GaAlN2 (R3m), +1% uniaxial strain along [1-100], other dimensions held / HSE06@PBE / calculated min. direct gap: 3.901 eV
alpha-LiFeO2-type LiInO2, -1% biaxial strain in the (001) plane / WC / calculated band gap Eg: 1.87 eV; vs measured: LiInO2 (I41/amd): optical gap = 4.0 eV (from a Tauc plot, at an unstated temperature, by diffuse reflectance, on a powder)
YScGaN3 (P3m1), -2.25% biaxial strain in the (0001) plane / PBEsol / elastic stiffness c13: 116.9 GPa / elastic stiffness c33: 431.6 GPa / elastic stiffness c44: 85.59 GPa / ΔE vs. the undeformed cell: 17.27 meV/atom / ⟨σ∥⟩ (tension positive): -10.70 GPa / ν_VRH: 0.304
ScTi2B6 (R-3m) / PBEsol / density ρ: 4.294 g/cm3 / average nearest-neighbor distance: 1.969 Å / lattice parameter along the a axis: 5.287 Å / unit cell dimension c: 9.851 Å / mean nearest-neighbour (NN) distance of titanium for a coordination number of 12: 2.407 Å / mean nearest-neighbour (NN) distance of scandium for a coordination number of 12: 2.413 Å
B3N2P (I-4m2) / PBE / lowest ω_opt(Γ) (< 0 if imaginary): 354.3 1/cm
rock-salt SrSe / PBEsol / compression modulus: 45 GPa; vs measured: bulk modulus = 45.2 GPa (powder)
AlN, at 15 GPa / PBEsol / change in cell volume: -6.348 %
normal spinel MgAl2O4, -4.5% biaxial strain in the (001) plane / TPSS / orientationally averaged effective hole mass (harmonic average): 1.846 m0 / ΔE vs. the undeformed cell: 34.07 meV/atom / ⟨σ∥⟩ (tension positive): -13.08 GPa
Al4AsP3 (P-43m) / PET-OMAD-S (machine-learned potential) / Hill shear modulus: 40.53 GPa / Young's modulus (Voigt–Reuss–Hill average): 103.7 GPa / frequency of the highest optical mode at Γ in the computed cell: 419.9 1/cm / ΔE_mix vs. F-43m AlAs and F-43m AlP: 4.045 meV/atom / ν_VRH: 0.280 / hardness (Vickers, empirical estimate): 6.119 GPa
TiSe2 (I41/amd) / GFN1-xTB (tight binding) (remark: doubtful: it relaxed to a cell whose proportions differ from the given one's by over 8%) / V/N: 22.9 Å3/atom; vs measured: TiSe2 (P-3m1): volume = 21.60 Å³/atom (diffraction)
rock-salt SnTe / r²SCAN0 (remark: doubtful: the step to a band edge, which was taken from another method's bands, may not hold here) / calculated band gap Eg: 0.00 eV; vs measured: band gap = 0.2 eV
zinc-blende BP / PBE / V/N: 11.8 Å3/atom; vs measured: volume = 11.68 Å³/atom (diffraction)
BaAl4 (I4/mmm) / PBEsol (remark: doubtful: the k-mesh, or the interpolation on it, may be too coarse) / ab-plane electron-phonon resistivity at 300 K: 18.73 μΩ-cm / ρph(300 K) along c: 51.69 μΩ-cm / electron-phonon coupling parameter: 0.307 / 300 K electron mean free path: 11.26 nm
CsCl-type TiRu / LDA / DOS near EF (about ±0.2 eV): 0.277 states/eV per atom / average vF: 6.856 10⁵ m/s / Drude plasma energy ħω_p averaged over directions: 5.216 eV / ⟨ρλ⟩ (orientational average): 13.47 10⁻¹⁶ Ω m²
K (Im-3m), at 4 GPa / PET-OMAD-S (machine-learned potential) / elastic stiffness c11: 13.50 GPa / elastic stiffness c12: 14.62 GPa / elastic stiffness c44: 3.31 GPa; vs measured: K (Im-3m) at ambient pressure: C11 = 3.7 GPa (300 K), C44 = 1.88 GPa (single crystal); K (cubic, Im-3m) at ambient pressure: C12 = 3.1 GPa (single crystal, 298 K, adiabatic)
NaCl-type BaSe / GW (G0W0 from LDA) / calculated band gap Eg: 2.85 eV; vs measured: band gap = 3.6 eV
hcp Mg (P63/mmc) / PBEsol / ρ0λ within the basal plane: 9.639 10⁻¹⁶ Ω m² / ρλ along the c-axis: 8.887 10⁻¹⁶ Ω m²
GeSSe (P3m1), -1.5% uniaxial strain along [0001] / r²SCAN+D3(BJ) / calculated band gap Eg: 0.33 eV
CaSi2 (I4/mmm) / LDA / V/N: 21.9 Å3/atom; vs measured: CaSi2 (P-3m1): volume = 22.25 Å³/atom (diffraction)
Sr4TeS3 (Pm-3m) / PBEsol / ΔHf: -1.99 eV per atom
MgAgSn (F-43m) / TPSS / DOS near EF (about ±0.2 eV): 0.352 states/eV per atom / average vF: 10.02 10⁵ m/s / Hill shear modulus: 21.46 GPa / Young's modulus (Voigt–Reuss–Hill average): 57.56 GPa / elastic stiffness c11: 81.65 GPa / elastic stiffness c12: 49.51 GPa
InN, -1.6% biaxial strain in the (0001) plane / rSCAN / V/N: 15.3 Å3/atom; vs measured: unstrained InN (P63mc): volume = 15.39 Å³/atom (diffraction)
YAg2Cd (Fm-3m) / LDA / V/N: 19.4 Å3/atom
NiAgRh2 (I4/mmm), on the lattice of NiAgCu2 / PBEsol / ⟨ρλ⟩ (orientational average): 5.120 10⁻¹⁶ Ω m² / ρ0λ within the basal plane: 4.799 10⁻¹⁶ Ω m² / ρλ along the c-axis: 5.912 10⁻¹⁶ Ω m²